Crystal  Symmetry  Case  Theory  Remark  Result  measured
cubic BiLiSn  F-43m, no. 216  -  optB88-vdW  -  DOS near E_F (about ±0.2 eV) 0.347 states/eV per atom; mean Fermi speed 5.628 10⁵ m/s  -
orthorhombic GeO6Si2  C222, no. 21  -2.4% (001) biaxial strain  r2SCAN meta-GGA  -  calculated band gap E_g 5.21 eV  -
orthorhombic CuMnO4Ti  Imma, no. 74  -  PBE+U  -  average volume per atom 11.3 Å³ per atom  -
SeS  P2  at 3 GPa  DFT (PBE)  -  calculated band gap E_g 0.46 eV  -
tetragonal Ga2Mn3N2V3  P-4m2, no. 115  -  vdW-DF-cx  -  DOS near E_F (about ±0.2 eV) 0.845 states/eV per atom; DOS spin polarization near E_F -2.63 %; largest atomic spin magnetic moment 2.076 μ_B  -
rock-salt calcium oxide  -  at 9 gigapascals  r2SCAN meta-GGA  without LO-TO splitting  maximum zone-center phonon frequency (no LO-TO splitting) 340 cm⁻¹  CaO (Fm-3m) at ambient pressure: highest zone-centre phonon = 311 cm⁻¹
VSn3S7Se  P3m1  +2% biaxial strain in the (0001) plane, other dimensions held  DFT-LDA  -  net magnetic moment μ 0.09 Bohr magnetons per atom  -
triclinic GaGeO7ScSi  P1, no. 1  -2% (001) biaxial strain  MACE-MPA-0 (machine-learned potential)  -  average volume per atom 11.4 Å³ per atom  -
zirconium nitride bromide  -  nanosheet, lattice fixed to that of ZrNCl  HSE06@PBE  -  calculated smallest direct gap 3.360 eV  -
monoclinic ordered Ge0.25Si0.75O2  C2, no. 5  +0.8% (001) biaxial strain  WC  -  effective mass of electrons 0.66 mₑ  -
B1 yttrium bismuthide  -  -  DFT (PBE)  -  DOS near E_F (about ±0.2 eV) 0.150 states/eV per atom; mean Fermi speed 6.935 10⁵ m/s; polycrystalline shear modulus in the Voigt-Reuss-Hill approximation 31.03 GPa; Hill Young's modulus E_H 78.22 GPa; stiffness matrix element C11 129.4 GPa; stiffness matrix element C12 16.90 GPa  -
B-type Sc2O3  C2/m  +4.5% uniaxial strain along [001], other dimensions held  DFT (PBEsol)  -  strain energy 21.87 meV/atom; uniaxial tensile stress (negative in compression) 13.53 GPa  -
Au2InSnSb2  R3m  -  DFT-LDA  -  DOS near E_F (about ±0.2 eV) 0.440 states/eV per atom  -
trigonal CNTa4  P312, no. 149  -  PET-OMat-S (machine-learned potential)  -  average volume per atom 13.7 Å³ per atom  -
cubic perovskite cesium strontium fluoride  -  -  PET-OMat-S+D3(BJ) (machine-learned potential)  -  lowest Γ-point phonon frequency excluding acoustic modes (imaginary reported as negative) 43.63 cm⁻¹  -
tetragonal AsBaNi2Sb  I4mm, no. 107  uniaxial strain ε = +3% along [001]  MACE-MPA-0 (machine-learned potential)  -  strain energy 2.588 meV/atom; uniaxial tensile stress (negative in compression) 1.244 GPa  -